r2SCAN predicts that tetragonal IrLa$_4$(112) surface in I4$_1$/amd has a surface formation energy of 0.73 J/m2.

DD-RSH-CAM with spin-orbit coupling gives monoclinic HgAg$_2$SiSe$_2$S$_2$ in C2 a computed DD-RSH-CAM direct–fundamental gap difference E$_g$,dir − E$_g$ of 0.16 eV.

HSE06 predicts that defect chalcopyrite HgIn2Te4 in I-4 has an E$_f$ of -0.42 eV per atom.

the study of doping limits (r²SCAN, against HSE06's band edges) gives inverse spinel SnZn$_2$O$_4$ in Imma a CBM energy minus n-type Fermi-level pinning energy of -0.63 eV, a Fermi-level limit for hole doping, measured upward from the top of the valence band of 1.30 eV and a doping limit (lesser of n-type and p-type) of -0.63 eV.

r2SCAN gives the H interstitial in half-Heusler BiPtDy (remark: 4f moments left out) an E$_{bind}$ (single H interstitial) of -1.09 eV, an effective volume of one added hydrogen atom of 2.2 Å3 and a M$_{tot}$(host cell + one H atom) − M$_{tot}$(host cell) of 0.00 Bohr magnetons.

r2SCAN gives tetragonal CuVTi in P4/nmm an E$_f$ of -0.10 eV per atom.

r²SCAN+rVV10 predicts that tetragonal IrNi$_2$Sc$_3$(110) surface in P4/mmm (spin-unpolarized) has a surface formation energy of 1.84 J/m2.

r²SCAN+rVV10 gives the (101) surface of ThMo2Ge2C in P4/mmm a surface formation energy of 1.97 J/m2.

r²SCAN+rVV10 gives a neutral Se vacancy in cubic BiK$_2$RbSe$_3$ in P2$_1$3 (Se-rich chemical potentials) a formation energy E$_f$ of 2.45 eV.

HSE06 gives RbO3 in P21 a computed band gap of 3.03 eV.

r²SCAN+rVV10 gives rhombohedral TaBSe in R$\bar{3}$m an interlayer slip barrier per unit area of 2.62 meV/Å² and an energy barrier for interlayer sliding at the more resistant gap if two exist of 2.62 meV/Å².

r²SCAN+rVV10 predicts that monoclinic BiTlNa in C2/m has a volume of 29.6 A^3/atom.

r2SCAN predicts that chalcopyrite GaAgS$_2$ in I$\bar{4}$2d has a computed min. direct gap of 1.57 eV. In the lab, it shows a band gap of 2.7 eV (300 K, thermal gap).

HSE06+D3 predicts that monoclinic Ag$_3$RbTe$_2$ in C2/m has a volume of 26.6 A^3/atom. When it is measured, the volume is 28.47 Å³/atom (diffraction).

HSE06 gives SmScO3 in Pnma (remark: 4f levels left out) a computed band gap of 6.24 eV. In experiments on SmScO3 (Pnma), the band gap is 5.55 eV (film, ellipsometry).

r2SCAN gives rhombohedral Nb$_4$LiS$_8$ in R3m (remark: the magnetic order is undecided) a max. atomic moment of 0.46 Bohr magnetons, a J$_s$ of 0.08 T, an absolute DOS spin polarization at E$_F$ of 38 % and an energy change from FM to the most stable non-FM ordering of 0.0 meV per magnetic atom.

a learned potential, on slabs that it relaxed and DFT didn't gives ringwoodite (Mg$_2$SiO$_4$) a weighted surface energy ⟨γ⟩ from the Wulff construction (slabs optimised with an ML potential, not with DFT) of 1.80 J/m2, an area fraction of the dominant facet family in the Wulff shape (MLIP-relaxed slabs, no DFT relaxation) of 68 %, a Wulff shape flatness (MLIP-relaxed slabs, no DFT relaxation) of 1, an equilibrium crystal shape (ECS) elongation from MLFF-relaxed slabs without DFT relaxation of 1 and a sphericity of the equilibrium crystal shape from slabs relaxed with a machine-learning potential rather than DFT of 0.955.

r2SCAN predicts that tetragonal Ni$_2$CaSiP(103) surface in P4/nmm (spin-unpolarized) has a surface formation energy of 1.32 J/m2.

HSE06 predicts that tetragonal ZnLiKTe$_2$ in I$\bar{4}$m2 has a computed min. direct gap of 2.48 eV and a computed band gap with SOC of 2.11 eV.

HSE06 gives tetragonal Ag$_2$BaGeS$_4$ in I$\bar{4}$2m a computed min. direct gap of 2.23 eV, a computed band gap with SOC of 1.70 eV, a density ρ of 4.81 g cm⁻³ and an energy above the lowest-energy combination of other phases of -44 meV atom⁻¹. In the lab, it shows a band gap of 2.02 eV (powder, UV-Vis-NIR diffuse reflectance) and a density of 4.93 g/cm³ (tetragonal, calculated from X-ray cell).

r²SCAN+rVV10 predicts that tetragonal In$_2$CdF$_4$ in I4/mmm has a net spin moment of 0.00 μB/atom.

the study of doping limits (r²SCAN+rVV10, against HSE06's band edges) gives wurtzite CdTe a CBM energy minus n-type Fermi-level pinning energy of -0.24 eV, a Fermi-level limit for hole doping, measured upward from the top of the valence band of -0.37 eV and a larger of the doping-limit offsets E$_C$ − E$_{lim}$(n) and E$_{lim}$(p) − E$_V$ of -0.24 eV.

r2SCAN predicts that rhombohedral WSr$_3$O$_6$(11$\bar{2}$3) surface in R$\bar{3}$ (remark: may be polar) has a surface formation energy of 0.99 J/m2.

HSE06 predicts that monoclinic Ba$_2$CaB$_2$O$_6$ in C2/m has a computed min. direct gap of 5.84 eV, a density ρ of 4.69 g cm⁻³ and an energy above the lowest-energy combination of other phases of -23 meV atom⁻¹.